First-principles data

When LaBiGa2O6 (space group P-3m1) is calculated with HSE06@PBE, the calculated bandgap is 3.25 eV.
We ran PBE0 on PbTiO3 (PTO) (space group Amm2) and found that its calculated bandgap is 4.09 eV.
We ran vdW-DF-cx on CdSnO2 (space group P4mm) (at the lattice parameters of MgSnO2) and found that its calculated bandgap is 0.56 eV.
We ran PBE0@PBE on CdZnSe2 (space group R3m) and found that its calculated bandgap is 2.28 eV. Measurements on CdZnSe2 (alloy, F-43m) find a band gap of 2.1 eV (experimental value quoted from Adachi's 2009 compilation).
When GeS2 (space group Ibam) (+2.4% biaxial strain in the (001) plane) is calculated with HSE06+D3(BJ), the calculated bandgap is 3.20 eV. In experiments on unstrained GeS2 (amorphous), the optical gap is 3.15 eV.
We ran HSE06@PBE on SnO2 (space group P42/nmc) and found that its calculated bandgap is 2.40 eV. In the lab, SnO2 (P42/mnm) shows a band gap of 3.6 eV (bulk).
When B1 aluminum nitride (uniaxially strained by -1% along [111]) is calculated with PBE+D3, the calculated bandgap is 4.54 eV. Measurements on unstrained AlN (2H, P63mc) find a band gap of 6.2 eV (direct).
We ran GW (G0W0 from LDA) on rutile HfO2 (space group P42/mnm) and found that its calculated bandgap is 5.90 eV. Experiment gives HfO2 (phase not stated) a band gap of 5.6 eV.
When Ge4SSeTe2 (space group Pm) is calculated with PBEsol0, the calculated bandgap is 1.26 eV.
When Ge3SeTe2 (space group C2/m) (under 2 GPa) is calculated with HSE03, the calculated bandgap is 0.30 eV.
We ran RPBE on matlockite (PbFCl) (space group P4/nmm) (-3% biaxial strain in (100), no Poisson relaxation) and found that its calculated bandgap is 3.60 eV. Experimentally, unstrained PbFCl (P4/nmm) has an optical gap of 4.59 eV (single crystal, transmission edge).
We ran DFT-PBEsol on MgZnSe2 (space group P3m1) (uniaxially strained by +1.5% along [0001]) and found that its calculated bandgap is 1.53 eV.
We ran DFT-PBEsol on Ag2ZnSnTe4 (space group I-4) and found that its calculated bandgap is 0.00 eV.
We ran PBE+D3(BJ) on Bi3SbTe6 (space group C2/m) and found that its calculated bandgap is 0.18 eV.
When cubic potassium fluorosilicate is calculated with HSE06@PBE, the calculated bandgap is 9.80 eV. Experimentally, it has an optical gap of 9.6 eV (powder, 7.3 K, exciton peak in synchrotron VUV luminescence excitation spectrum).
When ZrTiNb2N4 (space group C2/m) (+1% uniaxial strain along [100]) is calculated with DFT-PBE, the calculated bandgap is 0.00 eV.
When TiWAl6 (space group C2/m) (-1.5% uniaxial strain along [010]) is calculated with DFT-r2SCAN, the calculated bandgap is 0.00 eV.
We ran DFT-PBEsol on Na2O (space group Pn-3m) and found that its calculated bandgap is 0.65 eV.
When RuVO4 (space group Cmmm) is calculated with BLYP, the calculated bandgap is 0.00 eV.
We ran DFT-PBEsol on Sr2HfZrO6 (space group Pmm2) (under 9 GPa) and found that its calculated bandgap is 3.56 eV.
When NbSbI (space group R3m) is calculated with PBE+D3(BJ), the calculated bandgap is 0.00 eV.
When WMoSe4 (space group P-6m2) is calculated with WC, the calculated bandgap is 0.76 eV. Experimentally, Mo0.5W0.5Se2 (monolayer, P63/mmc) has an optical gap of 1.57 eV (monolayer, 300 K, photoluminescence).
When Al3GaN4 (space group Pm-3m) is calculated with HSE06@PBE, the calculated bandgap is 3.16 eV. Experimentally, Al0.75Ga0.25N (alloy, wurtzite, P63mc) has a band gap of 5.25 eV (film, 300 K, deep-UV photoluminescence).
When GeSi2N4 (space group Pm) (-3.6% biaxial strain in (100), no Poisson relaxation) is calculated with DFT (LDA), the calculated bandgap is 4.29 eV.